Computed values

Calculations on FrPtCl6 (R-3m) with hybrid DFT (HSE06) yield a theoretical energy band gap of 0.00 eV.
With vdW-DF3-opt2, we obtain for Ga4NPAs2 (Pm) (remark: doubtful: it includes the strain energy of another functional's geometry) an enthalpy of formation of -0.23 eV atom⁻¹.
Calculations on LuGeNO2 (Imma) with MACE-MPA-0 (machine-learned potential) yield a volume per atom of 10.7 A^3/atom.
Calculations on NbO₅V (P4/nmm) with r2SCAN+D3(BJ) yield a theoretical energy band gap of 1.73 eV.
Calculations on CsClF6 (R-3m) (+2% uniaxial strain along [11-20]) with WC yield a theoretical minimum direct band gap of 3.416 eV.
With r2SCAN+D3(BJ)-ATM, we obtain for Zr4Ta4CuAu3 (I4mm) a theoretical energy band gap of 0.00 eV.
With DFT-PBEsol, we obtain for AuGa₂In (P4/mmm) (on the lattice of AuInSn2) a lowest zone-center optical phonon frequency (negative if imaginary) of -27.89 cm-1.
Calculations on SbNbO4 (Cmc21) with DFT-PBEsol yield a volume per atom of 13.8 A^3/atom. In experiments on SbNbO4 (Pna21), the volume is 13.47 Å³/atom (diffraction).